First-principles data

tin telluride SnTe2 (I4/mcm, tetragonal) by WC (remark: doubtful: it includes the strain energy of another functional's geometry) → formation energy per atom -0.1 eV atom⁻¹
Ni3FePt4 (P4/mmm) by DFT-r2SCAN → transverse sound velocity vt of the polycrystalline aggregate 2.484 km/s, θD from elastic constants 349.1 K
MoNi3Co2 (P-6m2) by PBEsol+DMFT → largest paramagnetic-state d-shell local moment at long times 0.999 μB, max. instantaneous d moment 1.741 μB, effective mass enhancement 2.315
Ti-Rh compound Ti5Rh3 (P4/mmm, tetragonal) by DFT-r2SCAN → lattice constant a 3.073 angstrom, length of lattice vector c 12.84 angstrom, ρ_calc 7.503 g cm⁻³, mean nearest-neighbour (NN) spacing 2.678 angstrom
AgTeS2 (Pmn2_1, orthorhombic), under 4 GPa by DFT-r2SCAN → volume per atom 22 Å^3/atom
HfO2 (Pmn21), +2.25% shear strain between [100] and [010] by DFT-HSE06 (remark: doubtful) → hole effective mass (harmonic mean over directions) 2.938 m_e
Ba-Li-Al compound BaLi2Al (Cmcm, orthorhombic) by MACE-MPA-0 (machine-learned potential) (remark: without LO-TO splitting) → highest-frequency Γ mode without LO–TO splitting 333 cm^-1
GaAl2As3 (P3m1) by rSCAN → calculated band gap 1.5 eV
Co-Pt-Cu compound CoPt2Cu2 (P-3m1, trigonal) by PBEsol+DMFT → largest paramagnetic-state d-shell local moment at long times 1.612 μB, max. instantaneous d moment 1.877 μB, effective mass enhancement 4.396
indium gallium phosphide In2Ga3P5 (Cm, monoclinic) by vdW-DF2 (remark: doubtful: the gap is so narrow that the bands may be inverted) → hole effective mass (harmonic mean over directions) 0.056 m_e
palladium platinum silicide Pd3Pt3Si8 (P2/m, monoclinic) by DFT-r2SCAN → formation energy per atom -0.4 eV atom⁻¹
C18H12N2O2 (C2, monoclinic) by r2SCAN+D3(BJ) → lowest Γ-point phonon frequency excluding acoustic modes (imaginary reported as negative) 52.54 cm^-1
Sr-Pt-Ga-Al compound SrPt2GaAl (I-4m2, tetragonal) by MACE-MPA-0 (machine-learned potential) → volume per atom 20 Å^3/atom
scandium niobium oxide ScNbO4 (P-4m2, tetragonal), at the lattice parameters of YNbO4 by DFT-HSE06 → calculated min. direct gap 3.339 eV [lab value: unstrained ScNbO4 (monoclinic wolframite-type, P2/c): band gap 4.8 eV (powder, UV-vis diffuse reflectance)]
vanadium nickel sulfide V3NiS6 (R-3, rhombohedral) by DFT-r2SCAN → electronic density of states near the Fermi level (within about 0.2 eV) 0.843 states/eV per atom, degree of spin polarisation around EF 66.94 %, highest spin magnetic moment among all atomic sites 1.821 μB
P2-NaCoO2 (P6_3/mmc, hexagonal), sheared by +3% between the [1-100] and [0001] axes by DFT-PBEsol (remark: doubtful: two programs disagree under PBEsol) → calculated band gap 0.9 eV